Calculated properties

r2SCAN+SOC gives CaPtAs2O8 (C2/m) a volume of 13 Å³ per atom. PET-OMAD-S (machine-learned potential) gives tetragonal AgAlMg2S4 (I-42m) a shear modulus (Hill average) of 19.96 GPa, a Young's modulus (Hill average) of 54.13 GPa, an elastic constant C11 of 80.48 GPa, an elastic constant C12 of 55.24 GPa, an elastic constant C13 of 53.81 GPa and an elastic constant C33 of 76.01 GPa. HSEsol gives tetragonal GeO4Ti (I-4m2) a computed band gap of 4.0 eV. DFT (r2SCAN) gives tetragonal HgO3Sr2 (I4/mmm) (remark: doubtful: two programs disagree under PBEsol) a computed smallest direct gap of 1.302 eV. PET-MAD-S 1.6 (machine-learned potential) gives monoclinic ordered SrMgAuSi1.5Ge0.5 (C2) (remark: without LO-TO splitting) a highest zone-center phonon frequency of 395 cm⁻¹. DFT (r2SCAN) gives BeMg2ZnSeTe3 (Amm2) a volume of 28 Å³ per atom. PET-OMAD-S (machine-learned potential) predicts that RhPt3 (P4/mmm) has a volume of 15 Å³ per atom. DFT (r2SCAN) predicts that trigonal Al2C4MoTi5 (P3m1) has a density of 4.836 g/cm³, a mean distance to the nearest neighbour of 2.220 Å, a lattice constant a of 3.057 Å, a lattice constant c of 18.55 Å and a mean distance from the Mo site to its 3 nearest neighbours of 2.103 Å. r2SCAN+D3(BJ) gives monoclinic Al2As4Sr3 (C2/c) (+1.5% biaxial strain in the (100) plane) a mean electronic relative permittivity of 7.970 and a long-wavelength refractive index (mean over directions) of 2.823. PET-OMat-S (machine-learned potential) gives tetragonal Al3Rh2Ti (P4/mmm) (+1.5% biaxial strain in the (001) plane, other dimensions held) an energy relative to the unstrained cell of 6.664 meV/atom and a mean in-plane stress, positive in tension of 4.745 GPa. hybrid DFT (HSE06) predicts that cubic GeNi2O4 (Fd-3m) (at 12 GPa) (remark: without LO-TO splitting) has a highest zone-center phonon frequency of 824 cm⁻¹. MACE-MPA-0 (machine-learned potential) predicts that monoclinic Sb3Se2TeY6 (C2/m) has a formation energy of -1.4 eV per atom. N12 gives tetragonal ordered Cs0.25Rb0.5K0.25H (P4/mmm) (-1.5% biaxial strain in the (001) plane) a lowest optical phonon at the zone centre (negative if imaginary) of 35.33 cm⁻¹. EAM (force field) predicts that cubic AlCu4Ta (F-43m) has a lowest optical phonon at the zone centre (negative if imaginary) of 43.46 cm⁻¹. DFT (PBEsol) gives Zn5Ga2S8 (I-4m2) a formation energy of -0.8 eV per atom. hybrid DFT (HSE06) predicts that wurtzite-stannite Cu2MgS4Si (-3.6% biaxial strain in the (010) plane) has a computed smallest direct gap of 3.284 eV. Experiment gives unstrained Cu2MgS4Si (Pmn21) an optical gap of 3.2 eV (at an unstated temperature, by diffuse reflectance).